Computed values

We ran PET-MAD-S 1.6 (machine-learned potential) on Al12AuPtSr2 (space group I4/mmm, No. 139) and found that its aggregate shear-wave velocity V_S is 3.216 km/s and its θ_D^el is 390.0 K.
We ran DFT-PBEsol on BIr2Zn2 (space group P4/mbm, No. 127) and found that its mean atomic volume is 13.2 A^3/atom. Experimentally, BIr2Zn2 (Cmcm) has a volume of 12.73 Å³/atom (diffraction).
We ran DFT (LDA) on NaCrF6 (space group Fm-3m) (remark: doubtful: the average over energy may be far from the value at the Fermi level itself, and can even change the other way) and found that its electronic density of states near the Fermi level (within about 0.4 eV) is 0.522 states/eV per atom.
When the Ge2La3Ni3(010) surface (space group Cmcm, No. 63) (10.3 Å thick) is calculated with r2SCAN+rVV10, the E_vac − E_F is 2.43 eV.